[BLYP] MgCu2 (Fd-3m): isotropic shear modulus = 29.7 GPa, isotropic Young's modulus = 79.5 GPa, isotropic Poisson's ratio = 0.339, elastic constant C11 = 111 GPa, elastic constant C12 = 68.1 GPa, elastic constant C13 = 68.1 GPa; vs measured: shear modulus 36 GPa (Voigt average from measured stiffnesses), C11 125 GPa, C12 71.7 GPa
[LAK] scandium trifluoride (ScF3) (Pm-3m, No. 221): isotropic shear modulus = 44.1 GPa, isotropic Young's modulus = 115 GPa, isotropic Poisson's ratio = 0.308, elastic constant C12 = 19.0 GPa, elastic constant C13 = 19.0 GPa
[rev-vdW-DF2] K (Im-3m): isotropic shear modulus = 1.29 GPa; vs measured: shear modulus 1.3 GPa (bcc)
[revPBE] α-GeTe (R3m): isotropic shear modulus = 19.4 GPa, isotropic Young's modulus = 46.5 GPa, isotropic Poisson's ratio = 0.202, elastic constant C11 = 77.7 GPa, elastic constant C12 = 16.2 GPa, elastic constant C13 = 14.1 GPa; vs measured: shear modulus 20 GPa (resonant ultrasound spectroscopy at room temperature), Young's modulus 58.5 GPa (rhombohedral, ceramic, 300 K, derived from ultrasonic sound velocities), Poisson's ratio 0.25 (rhombohedral, ceramic, 300 K, derived from ultrasonic sound velocities)
[LAK] B1 lithium fluoride: isotropic shear modulus = 56.6 GPa, isotropic Young's modulus = 137 GPa, isotropic Poisson's ratio = 0.208, elastic constant C11 = 137 GPa, elastic constant C12 = 48.8 GPa, elastic constant C13 = 48.8 GPa; vs measured: shear modulus 48.98 GPa (rock salt, 298 K, adiabatic, Hill average from single-crystal constants, ultrasonic pulse), Young's modulus 110 GPa, Poisson's ratio 0.214, C11 111 GPa (cubic, single crystal, 298 K), C12 46 GPa (293 K)
[BEEF-vdW] hcp Y (P63/mmc): isotropic shear modulus = 26.7 GPa, isotropic Young's modulus = 66.4 GPa, isotropic Poisson's ratio = 0.243, elastic constant C12 = 26.8 GPa; vs measured: shear modulus 25.5 GPa (α), Young's modulus 66.2 GPa, Poisson's ratio 0.265 (hcp), C12 28.5 GPa (single crystal, 300 K)